{"formula": "rhombohedral LN", "sg": "R3c", "case": "-3% uniaxial strain along [11-20]", "xc": "PBE0@PBE", "computed smallest direct gap [eV]": 6.073, "lab value": "unstrained LiNbO3 (R3c): smallest direct gap = 4.12 eV (optical absorption)"}
{"formula": "Sr3SnTi2O9", "sg": "P4/mmm", "xc": "DFT (PBE)", "computed smallest direct gap [eV]": 2.263}
{"formula": "γ-germanium monotelluride", "sg": "Pnma", "xc": "rev-vdW-DF2", "computed smallest direct gap [eV]": 0.436}
{"formula": "Ga5AlAs6", "sg": "Cm", "xc": "HSE06@PBE", "computed smallest direct gap [eV]": 1.017}